| compound | space group | system | functional | result | expt. |
|---|---|---|---|---|---|
| ZnCdSi2O6 | P3m1 | - | DFT (r2SCAN) | lattice parameter along the a axis 3.160 Å; unit-cell parameter c 11.86 Å; ρ 5.340 g/cm³; average nearest-neighbor distance 1.796 Å | - |
| Ga3MnSr | Pm-3m | - | DFT (r2SCAN) | lattice parameter along the a axis 4.729 Å; ρ 5.521 g/cm³; average nearest-neighbor distance 2.561 Å | - |
| VFe5S8 | Pm | at 20 GPa | DFT (r2SCAN) | lattice parameter along the a axis 8.081 Å; unit-cell parameter b 3.115 Å; unit-cell parameter c 8.219 Å; ρ 5.378 g/cm³; average nearest-neighbor distance 2.156 Å; distance from vanadium to the closest atom in its first coordination shell 2.173 Å | - |
| β1-trinickel silicide | - | - | DFT (r2SCAN) | lattice parameter along the a axis 3.465 Å; ρ 8.153 g/cm³; average nearest-neighbor distance 2.450 Å; distance from silicon to the closest atom in its first coordination shell 2.450 Å; maximum distance from Si to its first-shell neighbors 2.450 Å | a = 3.497 Å (L1_2), density = 7.9 g/cm³ (cubic) |
| Ag2CoI4 | P-42m | spins parallel | rVV10 | lattice parameter along the a axis 6.673 Å; unit-cell parameter c 5.738 Å; ρ 5.084 g/cm³; average nearest-neighbor distance 2.721 Å | - |
| Sn6Ru5Co | C2/m | (001) plane strained biaxially by +1.2% | DFT (PBEsol) | lattice parameter along the a axis 11.00 Å; unit-cell parameter b 8.734 Å; unit-cell parameter c 5.376 Å; ρ 9.257 g/cm³; average nearest-neighbor distance 2.667 Å; distance from ruthenium to the closest atom in its first coordination shell 2.643 Å | - |
| Co2CuFeLa4Ge8 | Cm | (001) plane strained biaxially by -4.5% | DFT (r2SCAN) | lattice parameter along the a axis 8.276 Å; unit-cell parameter b 8.105 Å; unit-cell parameter c 9.024 Å; ρ 7.744 g/cm³; average nearest-neighbor distance 2.550 Å; distance from lanthanum to the closest atom in its first coordination shell 3.091 Å | - |
| MnAu2Sn | Fm-3m | +1.5% uniaxial strain along [111] | DFT (PBEsol) | lattice parameter along the a axis 6.603 Å; ρ 13.10 g/cm³; average nearest-neighbor distance 2.843 Å; distance from manganese to the closest atom in its first coordination shell 2.841 Å; maximum distance from Mn to its first-shell neighbors 2.914 Å; mean lateral strain ε_lat -0.584 % | - |
| SrBiO3 | C2/m | - | DFT (r2SCAN) | lattice parameter along the a axis 10.38 Å; unit-cell parameter b 6.053 Å; unit-cell parameter c 6.073 Å; ρ 7.295 g/cm³; average nearest-neighbor distance 2.219 Å; β (conventional cell) 124.7 deg | - |
| stannite SnHgCu2S4 | - | under an applied pressure of 2 GPa | DFT (r2SCAN) | lattice parameter along the a axis 5.540 Å; unit-cell parameter c 10.83 Å; ρ 5.739 g/cm³; average nearest-neighbor distance 2.336 Å; distance from sulfur to the closest atom in its first coordination shell 2.285 Å; maximum distance from S to its first-shell neighbors 2.551 Å | SnHgCu2S4 (tetragonal, I-42m) at ambient pressure: a = 5.58 Å, density = 5.66 g/cm³ (calculated from X-ray cell) |
| Zn5Cd2S7 | R3m | - | DFT (r2SCAN) | lattice parameter along the a axis 3.893 Å; unit-cell parameter c 67.60 Å; ρ 4.358 g/cm³; average nearest-neighbor distance 2.355 Å | - |
| PbGe3 | P-4m2 | (110) plane strained biaxially by +1% | DFT (r2SCAN) | lattice parameter along the a axis 4.227 Å; unit-cell parameter c 6.135 Å; ρ 6.441 g/cm³; average nearest-neighbor distance 2.569 Å; distance from germanium to the closest atom in its first coordination shell 2.524 Å; maximum distance from Ge to its first-shell neighbors 2.705 Å | - |
| molybdite (molybdenum(VI) oxide) | - | - | rev-vdW-DF2 | lattice parameter along the a axis 14.14 Å; unit-cell parameter b 3.703 Å; unit-cell parameter c 3.902 Å; ρ 4.680 g/cm³; average nearest-neighbor distance 1.770 Å | a = 13.86, b = 3.697, c = 3.962 Å (diffraction, on the paper's own axes), density = 4.7 g/cm³ (rhombic) |
| C18H12N2O2 | C2 | - | r²SCAN+D3(BJ) | lattice parameter along the a axis 15.60 Å; unit-cell parameter b 7.963 Å; unit-cell parameter c 5.399 Å; ρ 1.431 g/cm³; average nearest-neighbor distance 1.163 Å; β (conventional cell) 93.79 deg | - |
| VGa2Mn3O8 | C2/m | - | PBE+U | lattice parameter along the a axis 10.38 Å; unit-cell parameter b 6.014 Å; unit-cell parameter c 6.214 Å; β (conventional cell) 124.2 deg | - |
| Ti5Te4 | I4/m | under an applied pressure of 0.5 GPa | DFT (r2SCAN) | lattice parameter along the a axis 10.18 Å; unit-cell parameter c 3.746 Å; ρ 6.420 g/cm³; average nearest-neighbor distance 2.792 Å; distance from tellurium to the closest atom in its first coordination shell 2.779 Å; maximum distance from Te to its first-shell neighbors 2.899 Å | Ti5Te4 (Ti5Te4 type, tI18, I4/m) at ambient pressure: a = 10.16, c = 3.772 Å |
| A15 AuTa3 | Pm-3n | (111) plane strained biaxially by -2% | DFT (r2SCAN) | lattice parameter along the a axis 5.195 Å; ρ 17.55 g/cm³; average nearest-neighbor distance 2.670 Å; distance from tantalum to the closest atom in its first coordination shell 2.598 Å; maximum distance from Ta to its first-shell neighbors 3.283 Å; strain along the (111) plane normal 2.754 % | unstrained AuTa3 (A15, Pm-3n): a = 5.224 Å |
| In3Ga4P3Sb4 | R3m | at 6 GPa | DFT (r2SCAN) | lattice parameter along the a axis 4.130 Å; unit-cell parameter c 71.89 Å; ρ 5.645 g/cm³; average nearest-neighbor distance 2.489 Å; distance from gallium to the closest atom in its first coordination shell 2.312 Å; maximum distance from Ga to its first-shell neighbors 2.588 Å | - |
| trimanganese silicide | Pm-3n | FM | DFT (PBEsol) | lattice parameter along the a axis 4.409 Å; ρ 7.473 g/cm³; average nearest-neighbor distance 2.270 Å | Mn3Si (β): density = 6.6 g/cm³ (phase stable above 600°, X-ray) |
| Ir8Ni | I4/mmm | at 5 GPa | DFT (r2SCAN) | lattice parameter along the a axis 8.069 Å; unit-cell parameter c 3.807 Å; ρ 21.39 g/cm³; average nearest-neighbor distance 2.687 Å; distance from nickel to the closest atom in its first coordination shell 2.685 Å; maximum distance from Ni to its first-shell neighbors 2.692 Å | - |
| ZnMgC2N4 | R-3m | - | DFT (PBEsol) | lattice parameter along the a axis 3.242 Å; unit-cell parameter c 28.14 Å; ρ 3.301 g/cm³; average nearest-neighbor distance 1.468 Å | - |
| W2NbTiC3 | Cm | - | DFT (r2SCAN) | lattice parameter along the a axis 10.19 Å; unit-cell parameter b 3.074 Å; unit-cell parameter c 5.291 Å; ρ 11.13 g/cm³; average nearest-neighbor distance 2.112 Å; β (conventional cell) 101.4 deg | - |
| Sb2Se2Te | R-3m | -2% uniaxial strain along [11-20] | HSE06+D3 | lattice parameter along the a axis 4.086 Å; unit-cell parameter c 29.93 Å; ρ 6.170 g/cm³; average nearest-neighbor distance 2.841 Å; distance from tellurium to the closest atom in its first coordination shell 3.115 Å; maximum distance from Te to its first-shell neighbors 3.124 Å | unstrained Sb2Se2Te (tetradymite type, R-3m): a = 4.115 Å |
| ZnHg3Cd2S6 | Cm | under an applied pressure of 2 GPa | DFT (r2SCAN) | lattice parameter along the a axis 15.11 Å; unit-cell parameter b 4.060 Å; unit-cell parameter c 9.737 Å; ρ 6.255 g/cm³; average nearest-neighbor distance 2.459 Å; distance from cadmium to the closest atom in its first coordination shell 2.518 Å | - |